| compound | symmetry | system | experiment | theory | remark | V/N [Å^3/atom] |
|---|---|---|---|---|---|---|
| Sc-Au-In compound Sc₃AuIn₂ | P4/mmm | - | - | MACE-MPA-0 (machine-learned potential) | - | 21.8 |
| S₄Sc₅Se | Immm | -1.5% uniaxial strain along [100] | - | r2SCAN+D3(BJ) | - | 17.8 |
| V-Ru compound VRu₃ | P6₃/mmc | - | - | PBEsol | - | 13.2 |
| wurtsalt N₂ZnZr | - | - | - | vdW-DF3-opt1 | - | 12.2 |
| barium calcium telluride Ba₄CaTe₅ | R3̄m | - | - | PBEsol | - | 39.6 |
| antifluorite CMg₂ | - | -1% uniaxial strain along [111] | - | HSE06 | - | 13.1 |
| B₃InN₄ | R3m | - | - | SCAN+rVV10 | - | 7.9 |
| cadmium tin copper oxide Cd₂SnCuO₄ | Imm2 | - | - | PBEsol | - | 15.1 |
| cesium thallium tantalum chloride CsTlTaCl₆ | P3m1 | +1.5% biaxial strain in the (0001) plane | - | MACE-MPA-0 (machine-learned potential) | doubtful: it relaxed to a cell whose proportions differ from the given one's by over 8% | 34.1 |
| C15 Co₂Nb | Fd3̄m | - | volume = 12.95 Å³/atom (diffraction) | r2SCAN-L | - | 12.5 |
| AgFLaSb | P4/nmm | - | - | PBEsol | - | 20.5 |
| O₄SeTe | Pmm2 | - | O4SeTe (P1): volume = 15.14 Å³/atom (diffraction) | rev-vdW-DF2 | - | 15.6 |